Simulation summary

According to DFT (LDA), In (indium) (space group No. 221) (remark: doubtful) has an avg. Fermi velocity vF of 14.02 10⁵ m/s.
At the PET-MAD-S 1.6+D3(BJ) (machine-learned potential) level, SbTaF8 (space group No. 65) shows a B0 of 33 GPa.
According to DFT-r2SCAN, VMnSr3O6 (space group No. 167) has a largest atomic spin magnetic moment of 4.420 μB.
At the PET-OMAD-S (machine-learned potential) level, GaSrSb (space group No. 146) shows a stiffness matrix element C11 of 16.42 GPa, a stiffness matrix element C12 of 66.05 GPa, a stiffness matrix element C13 of 26.97 GPa, a stiffness matrix element C33 of 65.03 GPa and a stiffness matrix element C44 of -3.40 GPa.
According to DFT-PBEsol, EuGeN2 (space group No. 156) has a magnetic moment of 1.68 Bohr magnetons per atom.
At the DFT-PBEsol level, HfZrO4 (space group Pc) (-2.4% biaxial strain in the (001) plane, other dimensions held) shows a mean nearest-neighbour distance of 2.037 angstrom, a minimum distance from Zr to its nearest neighbors of 2.007 angstrom and a longest Zr bond length in the first coordination shell of 2.195 angstrom.
At the DFT (LDA) level, NbTaPdSe6 (space group No. 8) ((001) biaxial strain, ε∥ = +1.5%, ε⊥ = 0) shows a density of states within about 0.2 eV of the Fermi energy of 0.166 states/eV per atom.
At the HSE06@PBE level, SnSrLi2S4 (space group No. 121) shows a calculated lowest direct bandgap of 3.561 eV. Experiment gives it an optical gap of 3.1 eV (at an unstated temperature, from the absorption edge).
According to PBE+D3(BJ), GaBNP (space group P-6m2) (-0.5% biaxial strain in the (0001) plane) has a length of lattice vector a of 3.185 angstrom, a unit-cell edge length c of 6.975 angstrom, a mass density of 3.402 g/cm^3, a mean nearest-neighbour distance of 1.839 angstrom, a minimum distance from B to its nearest neighbors of 1.839 angstrom and a longest B bond length in the first coordination shell of 1.839 angstrom.
According to GFN1-xTB (tight binding), ordered In0.5Al0.5P0.5As0.5 (space group No. 160) (-1% (10-10) biaxial strain) has a ΔE vs. the undeformed cell of 0.645 meV atom⁻¹ and an average in-plane normal stress (+ tensile, − compressive) of -0.569 GPa.
According to MACE-MPA-0 (machine-learned potential), Au2Hf (space group No. 139) (under an applied pressure of 2 GPa) has a lowest zone-center optical phonon frequency (negative if imaginary) of 100.4 cm-1.
According to HSE03, Mo3ReS8 (space group P-6m2) (+3% biaxial strain in the (0001) plane) has a calculated bandgap of 0.00 eV.
According to PW91, MgCo4Ge (space group No. 187) has a density of states within about 0.2 eV of the Fermi energy of 1.637 states/eV per atom, a spin polarization near the Fermi level of -59.85 % and a largest atomic spin magnetic moment of 1.235 μB.
At the GFN1-xTB (tight binding) level, Si3C (space group No. 115) (+2.4% (001) biaxial strain) shows a density of states within about 0.2 eV of the Fermi energy of 0.109 states/eV per atom, a ΔE vs. the undeformed cell of 10.98 meV atom⁻¹ and an average in-plane normal stress (+ tensile, − compressive) of 4.582 GPa.
At the DFT-PBEsol level, a sheet of Pt2SSe3 (+1.2% biaxial strain in its plane) shows a ΔE vs. the undeformed cell of 3.263 meV atom⁻¹ and a mean in-plane 2D stress (positive = tensile) of 1.153 N/m.
According to DFT-PBEsol, ZrMoS4 (space group No. 65) has a density of states within about 0.2 eV of the Fermi energy of 0.730 states/eV per atom.
According to DFT-PBEsol, PbSi5 (space group P3m1) has a B0 of 72 GPa.
According to PET-OMat-S (machine-learned potential), Ni3Co2Si10 (space group No. 12) has a Voigt–Reuss–Hill shear modulus of 47.61 GPa and an E_VRH of 129.1 GPa.
At the SevenNet-l3i5 (machine-learned potential) level, ordered Cd0.75Zn0.25 (space group No. 221) shows a V/N of 20.9 Å³/atom.
According to MACE-MPA-0 (machine-learned potential), ordered Sn1.5Ge0.5C (space group No. 156) has a V/N of 20.0 Å³/atom.
At the rev-vdW-DF2 level, ordered Ge1.5Si1.5N4 (space group No. 6) (uniaxially strained by +0.5% along [001]) shows a conduction-band effective mass of 0.37 m0.
According to DFT-PBEsol, NaSbS2 (space group R-3m) has a Voigt–Reuss–Hill shear modulus of 27.83 GPa, an E_VRH of 69.67 GPa, a stiffness matrix element C11 of 97.49 GPa, a stiffness matrix element C12 of 28.46 GPa and a stiffness matrix element C13 of 27.98 GPa.
According to rSCAN, KYHf2O6 (space group Amm2) (at 15 GPa) has a harmonic mean of the directional hole effective masses of 1.427 m0.
According to DFT (LDA), GeO2 (germanium dioxide) (space group No. 119) has a V/N of 15.9 Å³/atom. In the lab, GeO2 (P42/mnm) shows a volume of 9.20 Å³/atom (diffraction).
According to DFT-PBE, ordered LiTa0.5Nb0.5O3 (space group No. 5) (-1.5% (001) biaxial strain) (remark: doubtful) has a harmonic mean of the directional hole effective masses of 1.512 m0.
According to DFT-PBE, dhcp aluminum (space group No. 194) (initial space group P63/mmc) has a Debye temperature derived from elastic moduli of 443.3 K. As measured, Al (fcc, Fm-3m) has a Debye temperature of 395 K.
At the PBE+D3(BJ) level, high quartz (silica) (remark: doubtful) shows a harmonic mean of the directional hole effective masses of 2.977 m0.
At the PBEsol0 level, ordered Al0.5In0.5GaO3 (space group No. 146) (in the ScInGa2O6 lattice) shows a calculated bandgap of 4.36 eV.
At the DFT-PBEsol level, Si5Sn (space group No. 155) shows a density of states within about 0.2 eV of the Fermi energy of 0.391 states/eV per atom.
At the LAK level, La2FeAlO6 (space group I4/m) shows a largest atomic spin magnetic moment of 4.140 μB.
According to PBE+D3(BJ), kochkarite (Bi4PbTe7) (uniaxially strained by +2.4% along [11-20]) has a length of lattice vector a of 4.423 angstrom, a unit-cell edge length c of 23.65 angstrom, a mass density of 7.915 g/cm^3, a mean nearest-neighbour distance of 3.121 angstrom, a minimum distance from Pb to its nearest neighbors of 3.211 angstrom and a longest Pb bond length in the first coordination shell of 3.221 angstrom. In the lab, unstrained Bi4PbTe7 (trigonal, P-3m1) shows a = 4.411 Å and a density of 7.91 g/cm³ (X-ray density).
According to DFT-PBE, ordered Ta1.5Nb0.5O5 (space group No. 6) (uniaxially strained by -1% along [010]) has a ΔE vs. the undeformed cell of 2.656 meV atom⁻¹ and a uniaxial stress (+ tensile, − compressive) of -5.296 GPa.